* LaCuSO (space group R3m, rhombohedral): GW (G₀W₀@r²SCAN) onset of strong absorption (10 per μm) 4.034 eV, reflectance at 589 nm 16.33 %, refractive index at 589 nm 2.356, extinction coefficient at 589 nm 0.000, refractive index at 193 nm 1.929, extinction coefficient at 193 nm 1.120
* Ba₂CaWO₆ (010) surface (space group C2/m, monoclinic), film thickness 11.8 Å: hybrid DFT (HSE06) calculated smallest direct gap 3.958 eV [measured: bulk Ba2CaWO6 (I4/m): band gap 3.6 eV (powder, diffuse reflectance)]
* SrLaCa₂Au₄Ga₄ (space group C2/m, monoclinic): SOGGA (remark: doubtful: it includes the strain energy of another functional's geometry) energy of mixing from SrCaAu2Ga2 and LaCaAu2Ga2 in the P-3m1 structure 6.130 meV/atom
* Ta₄NbW₁₁ (space group P4̄m2, tetragonal): PET-MAD-S 1.6 (machine-learned potential) energy of formation -0.1 eV per atom
* NaMoF₆ (001) surface (space group Fm3̄m, cubic), film thickness 4.2 Å: hybrid DFT (HSE06) (remark: doubtful: this k-mesh is coarse for a metal) electron affinity 5.0 eV
* K₂NaNbSe₄, thin film exposing the (100) face, thickness t ≈ 12 Å (ordered-cell indices), S substitution at the outermost Se sites: DFT (r2SCAN) calculated smallest direct gap 2.099 eV
* Ba4Ir2O9 (space group P-3m1), S substituting for O (5-fold site), 1 in 18: DFT (r2SCAN) substitution energy 1.5 eV
* Ba2MgS2I2 (space group I4/mmm), (100) surface, 9.9 Å film: vdW-DF3-opt1 electron affinity 2.7 eV
* BaCuBiAs (100) surface (space group P4/nmm, tetragonal), film thickness 6.5 Å: hybrid DFT (HSE06) (remark: doubtful: it includes the strain energy of another functional's geometry) surface energy 0.7 J/m²
* VMoAs₄ (space group Cm, monoclinic): r²SCAN+SOC calculated band gap 0.0 eV
* Y₈Te (space group P6̄2m, hexagonal), Lu substituting for Y (LuY) (12-fold site), 1 out of 24: r²SCAN+rVV10 density of states within about 0.4 eV of the Fermi level 1.112 states/eV per atom
* TiNbSi (space group P31m, trigonal), W substituting for Ti (WTi), 1 out of 9: hybrid DFT (HSE06) density of states within about 0.4 eV of the Fermi level 0.515 states/eV per atom
* TaCo₃ (0001) surface (space group P6₃/mmc, hexagonal), film thickness 10.3 Å: hybrid DFT (HSE06) density of states within about 0.2 eV of the Fermi level 0.206 states/eV per atom, spin polarisation near the Fermi level 26.17 %, largest spin moment on one atom 1.745 μB
* TaRu₂Pt (space group P4/mmm, tetragonal), neutral Ta-on-Pt antisite defect (TaPt), pure-element reservoirs, 32-atom supercell: DFT (r2SCAN) defect formation energy 1.6 eV
* Heusler VCo₂Ga: DFT (r2SCAN) volume 12 Å³ per atom [measured: volume 12.08 Å³/atom (diffraction)]
* Na₃Ba₃AsSb₂, thin film exposing the (101̄0) face, thickness t ≈ 7 Å (ordered-cell indices), Sr substitution at the outermost Ba sites: hybrid DFT (HSE06) calculated smallest direct gap 0.590 eV